| Formula | Symmetry | Case | Method | Volume [Å³ per atom] | measured |
|---|---|---|---|---|---|
| TiMo₂Si (titanium molybdenum silicide) | P4₂/mmc | - | DFT-r2SCAN | 15 | - |
| YAu₃P₂ (yttrium gold phosphide) | Fd3̄m | - | r2SCAN+rVV10 | 19 | - |
| MgCo2O3 | Cmc21 | - | DFT-HSE06 | 12 | - |
| Ni₃ScF₁₅ (nickel scandium fluoride) | P1̄ | no spin | DFT-r2SCAN | 13 | - |
| BaCo8RuSi4 | I4/mcm | - | DFT-r2SCAN | 13 | - |
| ordered In₀.₅Al₀.₅BO₃ | R32 | - | DFT-r2SCAN | 9 | - |
| Ti₂V₅Al intermetallic | P4/mmm | - | DFT-r2SCAN | 15 | - |
| Ba₂RuNbO₆ (barium ruthenium niobium oxide) | Pm3̄m | - | DFT-r2SCAN | 13 | - |
| VZn₂ intermetallic | I4/mmm | - | DFT-r2SCAN | 14 | - |
| In₂Ge₃Sb₂ | Pm | - | r2SCAN+rVV10 | 29 | - |
| Mg7B | P-3m1 | - | DFT-r2SCAN | 20 | - |
| BiCuVO₅ (bismuth copper vanadium oxide) | P2₁/c | - | r2SCAN+rVV10 | 14 | - |
| orthorhombic-I ZrO₂ | Pbca | - | DFT-PBEsol | 11 | ZrO2 (P21/c): volume = 11.74 Å³/atom (diffraction) |
| La2TbTiO6 | Pmn21 | - | r2SCAN+U | 14 | - |
| CaSn(CO₃)₂ | P2₁/c | - | r2SCAN+rVV10 | 12 | - |
| Zn3V2O8 | Cmce | - | DFT-r2SCAN | 11 | - |
| Fe₂Ti₂O₇ (iron titanium oxide) | Cm | - | DFT-HSE06 | 14 | - |
| SrInAlO₄ (strontium indium aluminum oxide) | P2₁2₁2₁ | - | r2SCAN+rVV10 | 13 | - |
| Li₇O₃ (lithium oxide) | Pmmn | - | DFT-r2SCAN | 10 | - |
| Ca₂RhO₅ (calcium rhodium oxide) | Pnma | - | DFT-r2SCAN | 12 | - |
| NbSe | Pnma | - | r2SCAN+rVV10 | 18 | - |
| InAl₂TiO₆ (indium aluminum titanium oxide) | P3̄1m | - | r2SCAN+U | 12 | - |
| Ba2Bi2OSe4 | P21/m | - | r2SCAN+rVV10 | 29 | - |
| post-perovskite Fe2O3 | Cmcm | - | r2SCAN+U | 10 | Fe2O3 (R-3c): volume = 10.06 Å³/atom (diffraction) |
| NaSr₅Ti₄V₂N₁₂ | P4mm | - | DFT-r2SCAN | 14 | - |
| Co₂GaTaS₆ (cobalt gallium tantalum sulfide) | R3m | - | r2SCAN+rVV10 | 17 | - |
| InSi₃N₅ | P2₁2₁2₁ | - | DFT-r2SCAN | 12 | - |
| ScNiAg₃Bi₃ intermetallic | P3m1 | no spin | r2SCAN+rVV10 | 23 | - |
| LaSnTaO6 | P21/c | - | DFT-r2SCAN | 13 | - |
| Y₂Zn₂TaN₅ (yttrium zinc tantalum nitride) | R3̄m | - | DFT-r2SCAN | 13 | - |
| ZnAuF₃ (zinc gold fluoride) | Pmn2₁ | - | DFT-r2SCAN | 13 | - |
| LaPtIn intermetallic | P6̄2m | - | DFT-r2SCAN | 24 | - |